Calculated properties

rev-vdW-DF2 predicts that an ultrathin sheet of niobium(IV) sulfide has a lattice parameter a of 3.325 Å, an average nearest-neighbor distance of 2.477 Å and an out-of-plane distance between the outermost atoms of 3.132 Å.
r2SCAN+rVV10 predicts that an ultrathin sheet of boron monophosphide (bilayer, parallel stacking, B over B) has an electron affinity (EA) of 4.5 eV.
r2SCAN+D3(BJ) predicts that a sheet of Bi2S3 (two layers, parallel, S over Bi) has a bilayer E_bind per unit area of 0.281 J/m2.
revPBE gives strontium titanium trioxide (space group P4mm) a volume of 13 A^3/atom. In the lab, SrTiO3 (Pm-3m) shows a volume of 11.91 Å³/atom (diffraction).
r2SCAN gives alpha-ThSi2-type strontium disilicide a formation enthalpy of -0.4 eV atom⁻¹. When it is measured, the formation enthalpy is -120.9 kJ/mol (298 K, Knudsen effusion mass spectrometry and weight loss).
PBE+D3(BJ) gives an ultrathin sheet of BiSbSTe2 (bilayer, parallel stacking, Te over Te) (remark: doubtful) an electron affinity (EA) of 4.3 eV.
PBEsol predicts that WMoN2 (space group P63/mmc) has a lattice parameter a of 2.840 Å, a unit-cell parameter c of 11.39 Å, a crystal density of 12.86 g/cm3, an average nearest-neighbor distance of 2.151 Å and a mean bond length at the Mo site for 6-fold coordination of 2.212 Å.
r2SCAN+D3(BJ) predicts that an ultrathin sheet of gallium(III) antimonide has a formation enthalpy of 0.3 eV atom⁻¹.
PBE gives CoRhNi2Cu2 (space group P3m1) (2 + 2 superlattice) an electronic density of states near the Fermi level (within about 0.4 eV) of 1.121 states/eV per atom, a spin polarisation near the Fermi level of -45.70 % and a maximum local spin moment of 1.682 Bohr magnetons.
PBEsol gives ordered Hf0.5Ti0.5Ge (space group Amm2) a volume of 17 A^3/atom.
PBEsol predicts that strontium selenite (space group P21/m) has a crystal density of 4.737 g/cm3, an average nearest-neighbor distance of 1.889 Å, a lattice parameter a of 4.414 Å, a cell parameter along the b axis of 5.473 Å, a unit-cell parameter c of 6.521 Å and a cell angle beta (conventional cell) of 107.3 deg. Measurements on SrSeO3 (P21/m) find a = 6.57, b = 5.475, c = 4.455 Å (295 K, combined X-ray and neutron powder diffraction, on the paper's own axes).
PBE+D3 predicts that SrO2 (space group Cmcm) has an effective mass of electrons of 1.09 m_e.
PBEsol gives NiPdAgSn (space group P4/mmm) (superlattice period 2 + 2) a volume of 15 A^3/atom.
PBE+D3(BJ) predicts that ordered W0.5Mo0.5SeS (space group P-6m2) (superlattice period 4 + 4) has a bulk elastic modulus of 61 GPa.
rev-vdW-DF2 predicts that SnPtSe2S2 (space group Cm) (superlattice period 1 + 1) has an effective mass of electrons of 0.36 m_e.
PBE+D3(BJ) predicts that an ultrathin sheet of SnZnSe2 (bilayer, 0° twist, Se atop Zn) (remark: doubtful) has an electron affinity (EA) of 5.5 eV.
PBE predicts that ordered RbAu3PI0.5Br0.5 (space group P3m1) (superlattice period 1 + 1) has an effective mass of electrons of 0.14 m_e.
PBE gives ordered AlSb0.5As0.5 (space group P-4m2) (superlattice period 1 + 1) an effective mass of electrons of 0.11 m_e.
LDA gives ordered Ba0.5Sr0.5PtAs (space group P-6m2) (superlattice period 4 + 4) a crystal density of 8.911 g/cm3, an average nearest-neighbor distance of 2.746 Å, a lattice parameter a of 4.241 Å, a unit-cell parameter c of 36.60 Å, a mean bond length at the Sr site for 12-fold coordination of 3.285 Å and a mean bond length at the Ba site for 12-fold coordination of 3.418 Å.
PET-OMAD-S (machine-learned potential) gives Pb2CSn (space group P3m1) a volume of 25 A^3/atom.
LDA gives copper(I) gallium oxide (space group P3m1) a volume of 11 A^3/atom. In experiments on CuGaO2 (R-3m), the volume is 11.32 Å³/atom (diffraction).
HSEsol gives an ultrathin sheet of BiSbSe2Te (180°-twisted bilayer, Se-on-Se stacking) a computed E_g^dir of 1.346 eV.
AM05 predicts that an ultrathin sheet of ordered HfNI0.5Br0.5 (2L, θ = 180°, I atop Hf) has a computed energy gap of 0.4 eV.
PBEsol predicts that Zr3CN (space group R32) has an electronic density of states near the Fermi level (within about 0.4 eV) of 0.609 states/eV per atom.
SevenNet-l3i5 (machine-learned potential) predicts that SrScSi4 (space group I-4m2) has a volume of 20 A^3/atom.
PET-OMat-S (machine-learned potential) predicts that CsSnClI2 (space group P4/mmm) has a bulk elastic modulus of 18 GPa.
GLLB-SC predicts that tungsten(IV) sulfide (space group P63/mmc) has a directionally averaged hole effective mass (harmonic mean) of 0.660 m_e. In the lab, WS2 (single layer, P63/mmc) shows a hole mass of 0.4 m_e (monolayer, film, 110 K, ARPES).
PBE+D3(BJ) gives an ultrathin sheet of SbGaSe2S (2L, θ = 180°, Se atop Sb) a lattice parameter a of 3.824 Å, an average nearest-neighbor distance of 2.625 Å, an out-of-plane distance between the outermost atoms of 15.52 Å and a distance between the centres of the two layers of 9.200 Å.
rev-vdW-DF2 gives an ultrathin sheet of carbon (untwisted bilayer, C facing a hollow of the other layer) a lattice parameter a of 2.468 Å, an average nearest-neighbor distance of 1.425 Å, an out-of-plane distance between the outermost atoms of 3.364 Å and a distance between the centres of the two layers of 3.364 Å.
r2SCAN predicts that CaMg2Sb2 (space group P-3m1) has a lattice parameter a of 4.663 Å, a unit-cell parameter c of 7.576 Å, a crystal density of 3.867 g/cm3, an average nearest-neighbor distance of 2.934 Å and a mean bond length at the Sb site for 7-fold coordination of 3.041 Å. Measurements on CaMg2Sb2 (P-3m1) find a = 4.649, c = 7.561 Å (polycrystal, powder X-ray diffraction) and a density of 3.95 g/cm³ (Al2CaSi2 type, direct density measurement).
PBEsol+D3(BJ) predicts that an ultrathin sheet of gallium monoselenide (180°-twisted bilayer, Se-on-Se stacking) has a bilayer E_bind per unit area of 0.317 J/m2.
PBE predicts that a sheet of CaCl2 (two layers, parallel, Cl over Ca) has a computed E_g^dir of 5.885 eV.